formula  space group  system  lab value  method  remark  result
Al3NPAs  Imm2  biaxial ε∥ = -3%, (001) plane  -  LDA (VWN)  -  calculated electronic band gap 0.00 eV
AuSbSe2  R-3m  in the AuIrSe2 lattice  -  HSE06 hybrid DFT  -  calculated Eg^dir 1.226 eV
β-WSnO4  -  -  band gap 2.6 eV (β, cubic)  HSE06 hybrid DFT  -  calculated Eg^dir 4.978 eV
MgNbVO2F8  Cm  -  -  r2SCAN+rVV10  -  average volume per atom 14.6 Å³ per atom
CdI2-type HfTe2  -  -  -  HSE06+D3(BJ)  -  average volume per atom 28.1 Å³ per atom
BaYCa2Pt  P4/mmm  -  -  DFT (PBEsol)  -  C44 15.06 GPa; intraband plasma frequency ωp (isotropic average) 2.370 eV; Drude ħω_p (ab-plane component) 2.201 eV; c-axis Drude plasma frequency 2.677 eV; (ρλ)_avg over directions 27.95 10⁻¹⁶ Ω m²; resistivity–mean free path product in the basal plane 32.56 10⁻¹⁶ Ω m²
MgYPdGa  F-43m  -  -  r2SCAN meta-GGA  -  heat of formation -0.67 eV/atom
InGaAlSb3  Cm  -  -  SCAN  doubtful: it includes the strain energy of another functional's geometry  heat of formation -0.19 eV/atom
Ta3Nb5Au2  Amm2  at a pressure of 4 GPa  -  DFT (PBEsol)  -  near-Fermi-level density of states (DOS, window half-width ≈ 0.2 eV) 0.891 states/eV per atom
Cu2GaPSe4  I-42m  in the Cu2GaAsSe4 lattice  -  r2SCAN+rVV10  -  near-Fermi-level density of states (DOS, window half-width ≈ 0.2 eV) 0.193 states/eV per atom
Li3NbO4  I4/mmm  biaxial ε∥ = -0.75%, (110) plane  -  HSE06 hybrid DFT  -  calculated electronic band gap 2.66 eV
BaMgB2O5  C2  (100)-plane biaxial strain: +1%, cell clamped out of plane  -  HSE12s  -  calculated electronic band gap 6.36 eV
Ti2GaS  R3m  -  -  SevenNet-l3i5 (machine-learned potential)  -  C44 69.37 GPa; VRH Poisson's ratio 0.351; polycrystalline longitudinal sound velocity 5.848 km/s; vt (polycrystal) 2.800 km/s; elastic Debye temperature θD 370.9 K
CdZn4Se3Te2  Imm2  -  -  vdW-DF-cx  doubtful: it includes the strain energy of another functional's geometry  heat of formation -0.50 eV/atom
ScSbO4  Cmmm  -  -  PET-OMAD-S (machine-learned potential)  -  modulus of rigidity (Hill average) 79.87 GPa; E_VRH 208.3 GPa; VRH Poisson's ratio 0.304; polycrystalline longitudinal sound velocity 7.267 km/s; vt (polycrystal) 3.858 km/s; elastic Debye temperature θD 562.3 K
Ag3PS4  P-43m  (111)-plane biaxial strain: +1.5%, cell clamped out of plane  -  HSE06 hybrid DFT  -  mean NN distance 2.265 Å; shortest center-to-vertex distance in the Ag coordination polyhedron 2.598 Å; d_max from Ag to its first coordination shell 2.628 Å
AgCu2AsTe4  I-42m  biaxial ε∥ = -0.8%, (001) plane  -  PET-OMAD-S (machine-learned potential)  -  minimum optical phonon frequency ω_min at the Γ point (imaginary modes negative) 31.17 1/cm
HfZrZn2  P4mm  -  -  PET-OMAD-S (machine-learned potential)  without LO-TO splitting  ω_max(Γ) 190 1/cm
Ga2CO  I-42d  -  -  HSE06 hybrid DFT  -  calculated Eg^dir 2.805 eV
NiCu2Sn  P4/mmm  -  NiCu2Sn (Fm-3m): volume 13.26 Å³/atom (diffraction)  vdW-DF-C09  -  average volume per atom 13.3 Å³ per atom
ZrAuF6  P-1  -  -  rVV10  -  near-Fermi-level density of states (DOS, window half-width ≈ 0.2 eV) 0.581 states/eV per atom; modulus of rigidity (Hill average) 9.40 GPa; E_VRH 25.21 GPa; VRH Poisson's ratio 0.342
KRbNaBiF6  F-43m  in the KRbNaInF6 lattice  -  DFT (PBEsol)  -  minimum optical phonon frequency ω_min at the Γ point (imaginary modes negative) -114.0 1/cm
SrSnBr6  Fm-3m  -  -  HSE06 hybrid DFT  -  mass per unit volume 3.156 g cm⁻³; mean NN distance 2.661 Å; a 11.30 Å; average first-shell bond length around the Br site 2.606 Å
TaPd2  Immm  biaxial ε∥ = -1.5%, (100) plane  -  r2SCAN meta-GGA  -  d_max from Ta to its first coordination shell 2.935 Å; ε⊥ (normal to the (100) plane) 2.066 %